CaNiGa2 (Cmcm): theory against experiment

Volume. Calculations give 17.68 Å³/atom with r2SCAN+rVV10, 18.25 Å³/atom with SevenNet-0 (machine-learned potential), 18.13 Å³/atom with MACE-MPA-0 (machine-learned potential), 18.4 Å³/atom with DFT-PBE, 18.26 Å³/atom with SevenNet-l3i5 (machine-learned potential), 17.48 Å³/atom with DFT-PBEsol and 17.96 Å³/atom with DFT (r2SCAN). In the lab it is 18.29 Å³/atom (293 K, diffraction).